Q: What does PBEsol give for RuFe (Cm) (-0.5% biaxial strain in the (001) plane) (remark: doubtful)?
A: The mean atomic volume is 11.7 Å3/atom.

Task: estimate the SevenNet-0 (machine-learned potential) result for MnPtNi2 (No. 25) (-1.6% biaxial strain in the (010) plane).
Answer: mean atomic volume 12.4 Å3/atom

Task: estimate the PBE result for AuAgSc2 (No. 225).
Answer: ΔHf -0.56 eV/atom

Q: What does r2SCAN give for InGaO3 (No. 161) (+4.5% uniaxial strain along [0001]) (remark: without LO-TO splitting)?
A: The highest optical phonon frequency at Γ is 637 cm^-1.

Task: estimate the MACE-MPA-0 (machine-learned potential) result for NaAgO (No. 139).
Answer: mean atomic volume 18.3 Å3/atom
Measurements on it find a volume of 17.43 Å³/atom (diffraction).

Task: estimate the MACE-MPA-0 (machine-learned potential) result for HfPtS2Se2 (No. 44).
Answer: lowest optical-branch frequency at the BZ center (negative for an imaginary mode) 38.00 cm^-1

Q: What does SCAN give for V2IrNiSi2 (R3m)?
A: The density of states within about 0.2 eV of the Fermi energy is 0.582 states/eV per atom, the spin polarisation in the vicinity of the Fermi level is 99.10 % and the maximum spin magnetic moment on a single atom is 1.060 μB.

Task: estimate the PBE result for WMo3Ni4 (No. 187).
Answer: ΔHf 0.15 eV/atom

Q: What does PET-OMAD-S (machine-learned potential) give for In5As2Sb3 (R3m) (at 2 GPa)?
A: The mean atomic volume is 30.7 Å3/atom.

Q: What does PBE give for CoNiAl (No. 107) (-1.5% uniaxial strain along [110])?
A: The mean atomic volume is 11.6 Å3/atom.

Task: estimate the EAM (force field) result for TiW (Cmmm) (-0.8% biaxial strain in the (010) plane) (remark: without LO-TO splitting).
Answer: highest optical phonon frequency at Γ 296 cm^-1

Task: estimate the LDA result for TiWN2 (No. 187) (P-6m2 order with 8% unlike pairs).
Answer: calculated band gap 0.00 eV